Within GGA-PBEsol, SrPd2In (space group Pmma) (+1% biaxial strain parallel to (001)) is found to have a V/N of 22 Å³ per atom.

Within SevenNet-l3i5 (machine-learned potential), LuY2Fe9 (space group R-3m) is found to have a V/N of 15 Å³ per atom.

In the lab, unstrained ZnSnAs2 (I-42d) shows a volume of 25.04 Å³/atom (diffraction). chalcopyrite ZnSnAs2 (+0.75% biaxial strain parallel to (001)) was studied in GGA-PBEsol, where its V/N equals 25 Å³ per atom.

ordered Ga0.8Al0.2As (space group I-4) (+1.5% biaxial strain parallel to (001)) was studied in GFN1-xTB (tight binding), where its V/N equals 24 Å³ per atom.

Within r²SCAN, PtNi7 (space group P-6m2) (+1.2% biaxial strain in the (0001) plane) is found to have a V/N of 11 Å³ per atom.

Within SevenNet-0 (machine-learned potential), Mn7Fe (space group I4/mmm) is found to have a V/N of 11 Å³ per atom.

Mg4Zn3O7 (space group R3m) was studied in CHGNet 0.3.0 (machine-learned potential), where its V/N equals 10 Å³ per atom.

HfMn3Zn8 (space group P3m1) was studied in MACE-MPA-0 (machine-learned potential), where its V/N equals 15 Å³ per atom.

Within r²SCAN, NbRh5 (space group Cmmm) (-0.8% biaxial strain parallel to (010)) is found to have a V/N of 14 Å³ per atom.

CsKH2I4 (space group I422) was studied in HSE, where its V/N equals 41 Å³ per atom.

Experimentally, unstrained Bi2GeO5 (Cmc21) has a volume of 14.46 Å³/atom (diffraction). Bi2GeO5 (space group Cmc21) (-2.4% uniaxial strain along [010]) was studied in MACE-MPA-0 (machine-learned potential), where its V/N equals 15 Å³ per atom.

Within HISS, Ba2Cu4Sn3Bi (space group P-4m2) is found to have a V/N of 24 Å³ per atom.

LiIn2AsS2 (space group I-4m2) was studied in GGA-PBEsol, where its V/N equals 24 Å³ per atom.

Pb3MgSe4 (space group R-3m) (+0.75% uniaxial deformation along [1-100]) was studied in GGA-PBEsol, where its V/N equals 26 Å³ per atom.

La3CuZrS7 (space group P63) (-2.4% biaxial strain in the (10-10) plane) was studied in HSE, where its V/N equals 23 Å³ per atom.

Within HSE, CrNiPd6 (space group P4/mmm) (remark: not the ground state; doubtful) is found to have a V/N of 15 Å³ per atom.

Measurements on unstrained C4H10N2O2 (Pnma) find a volume of 10.03 Å³/atom (293 K, diffraction). Within SevenNet-l3i5+D3(BJ) (machine-learned potential), C4H10N2O2 (space group Pnma) (-0.8% biaxial strain parallel to (100)) is found to have a V/N of 10 Å³ per atom.

Within r²SCAN, Be2Zn3SSe4 (space group I-4m2) is found to have a V/N of 20 Å³ per atom.

Within r2SCAN+SOC, La2SiO5 (space group C2/c) (-1.5% biaxial strain in the (001) plane) is found to have a V/N of 16 Å³ per atom.

Within GGA-PBEsol, CrAl2S4 (space group P-1) is found to have a V/N of 17 Å³ per atom.

Within GGA-PBEsol, NbCu7 (space group Fm-3m) (-1.6% biaxial strain in the (001) plane) (remark: doubtful: the cells may be in different spin or electronic states, so their differences needn't come from the stated change) is found to have a V/N of 12 Å³ per atom.

Within rev-vdW-DF2, Bi3S3Te2 (space group I4/mmm) is found to have a V/N of 27 Å³ per atom.

ZnAlGaSe2Te2 (space group C2) was studied in PET-OMat-S (machine-learned potential), where its V/N equals 28 Å³ per atom.

ZrS3 (space group P2_1/m) was studied in HSE06+D3, where its V/N equals 21 Å³ per atom.